Computed values

| formula | space group | lab value | functional | cell volume per atom [A^3/atom] |
|---|---|---|---|---|
| Mg₄Rh₂Ag₃ | P3̄m1 | - | r²SCAN | 16.3 |
| La₂Au₆Si₃ | P6̄2m | - | r²SCAN | 20.6 |
| NiPdGaAl | P4mm | - | r²SCAN | 13.1 |
| AlV4Te8 | F-43m | - | r²SCAN+rVV10 | 26.3 |
| Pd₃Pt₄Zn₂ | C2/m | - | r²SCAN | 14.8 |
| Sr₄PbO₆ | R3̄c | - | r²SCAN | 16.1 |
| BeGeBr₄ | Cmcm | - | r²SCAN+rVV10 | 28.6 |
| Zr₆VZn₅ | Cmmm | - | r²SCAN | 18.6 |
| LaBiO4 | C2/c | - | r²SCAN | 14.9 |
| BaC₂O₄·2H₂O | P2₁/c | - | r²SCAN+rVV10 | 10.5 |
| CuHgSBr | Pbam | volume = 23.74 Å³/atom (diffraction) | r²SCAN | 23.7 |
| Ca₂MgSi₂ | P4/mbm | - | r²SCAN | 23.5 |
| SrPt₂AlSi | I4̄m2 | - | r²SCAN | 19.3 |
| FrSrSb | P4/nmm | - | r²SCAN+rVV10 | 48.0 |
| Mn₄Co₈Ga₃Si | R3̄m | - | r²SCAN | 11.3 |
| BaC₂O₄ (barium oxalate) | P1̄ | - | r²SCAN | 14.3 |
| Sr₃Ca₁₂La | P4/mmm | - | r²SCAN | 45.5 |
| NpIn₃ | Pm3̄m | - | r²SCAN | 24.9 |
| LiTlNpCl₆ | P3̄1c | - | r²SCAN+U | 30.8 |
| NaEu₄S₅ | I4/m | - | r²SCAN+rVV10 | 24.6 |
| ScPdPtZn | F-43m | - | r²SCAN | 15.8 |
| CuAgAuAl | F4̄3m | - | r²SCAN | 15.1 |
| SmPdGa | Pnma | - | r²SCAN | 20.3 |
| Ca₃Zn₃Ga₂ | Cmcm | - | r²SCAN | 22.1 |